Calculated properties

Task: estimate the HISS result for the (11-20) surface of Mg2Sc2Pt3 in R-3m (9.1 Å film).
Answer: calculated energy band gap 0.0 eV

Task: estimate the HSE06 hybrid DFT result for the monoclinic Co2Ge3(010) surface in C2/c, monoclinic (4.9 Å thick layer).
Answer: calculated energy band gap 0.0 eV

Task: estimate the WC result for cubic TiMo2Al in F-43m, cubic.
Answer: calculated energy band gap 0.0 eV

Task: estimate the r²SCAN+D3(BJ) result for orthorhombic BaSbO2Cl in Cmcm, orthorhombic.
Answer: calculated energy band gap 3.4 eV

Q: What does DFT-LDA give for orthorhombic AgCu5 in Cmmm, orthorhombic?
A: The calculated energy band gap is 0.0 eV.

Task: estimate the HSE06 hybrid DFT result for the orthorhombic YSc2N3(100) surface in Cmcm, orthorhombic (11.4 Å thick layer).
Answer: calculated energy band gap 1.9 eV

Q: What does GW (G₀W₀@r²SCAN) give for monoclinic NaHgSe in C2/m, monoclinic?
A: The calculated energy band gap is 2.7 eV.

Q: What does HSE06 hybrid DFT give for monoclinic VNbO4 in P2/c, monoclinic?
A: The calculated energy band gap is 2.4 eV.

Task: estimate the r2SCAN meta-GGA result for the (11-20) surface of RuIrPd in P3m1 (5.4 Å film).
Answer: calculated energy band gap 0.0 eV

Q: What does HISS give for the orthorhombic ordered CdS0.75Se0.25(110) surface in Pmn2_1, orthorhombic (10.9 Å thick layer)?
A: The calculated energy band gap is 2.9 eV.

Q: What does vdW-DF2 give for the monoclinic LuBiO4(001) surface in P2/c, monoclinic (8.1 Å thick layer)?
A: The calculated energy band gap is 1.0 eV.

Q: What does HSEsol give for a slab model of the (010) surface of V4Ni2P3 (thickness ≈ 10 Å, indexed as {10-10} in the underlying hexagonal cell)?
A: The calculated energy band gap is 0.0 eV.

Q: What does DFT-LDA give for the tetragonal Au5Ag4Al(110) surface in P4/mmm, tetragonal (4.2 Å thick layer)?
A: The calculated energy band gap is 0.0 eV.

Q: What does PBEsol+DMFT give for orthorhombic CaScNi2Al4 in Amm2, orthorhombic?
A: The calculated energy band gap is 0.0 eV.

Task: estimate the r2SCAN meta-GGA result for V3Cr2W3 in Fmmm.
Answer: calculated energy band gap 0.0 eV

Q: What does PBEsol+D3(BJ) give for orthorhombic In2Ga3P4As in Imm2, orthorhombic?
A: The calculated energy band gap is 0.8 eV.

Q: What does HISS give for the (110) surface of Ta5Mo in P4/mmm (4.6 Å film)?
A: The calculated energy band gap is 0.0 eV.

Q: What does HSE06 hybrid DFT give for monoclinic LaY5N6 in C2/m, monoclinic?
A: The calculated energy band gap is 1.1 eV.

Q: What does HSE06 hybrid DFT give for tetragonal Sc5CuZn4 in P4/mmm, tetragonal?
A: The calculated energy band gap is 0.0 eV.

Task: estimate the r2SCAN meta-GGA result for trigonal PbAl2ZrO6 in P-3m1, trigonal.
Answer: calculated energy band gap 1.0 eV

Task: estimate the HSE06 hybrid DFT result for monoclinic Sn3Pb3O8 in Pm, monoclinic.
Answer: calculated energy band gap 0.8 eV

Task: estimate the HISS result for the orthorhombic vanadium pentoxide(100) surface in Pmmn, orthorhombic (3.5 Å thick layer).
Answer: calculated energy band gap 4.8 eV
When bulk V2O5 (orthorhombic layered (Pmmn)) is measured, the optical gap is 2.38 eV (optical reflectance).

Task: estimate the GW (G₀W₀@r²SCAN) result for monoclinic In2GaAlSe6 in C2/c, monoclinic.
Answer: calculated energy band gap 1.6 eV

Task: estimate the HSE06 hybrid DFT result for the orthorhombic TiMo(010) surface in Pmmn, orthorhombic (7.9 Å thick layer).
Answer: calculated energy band gap 0.0 eV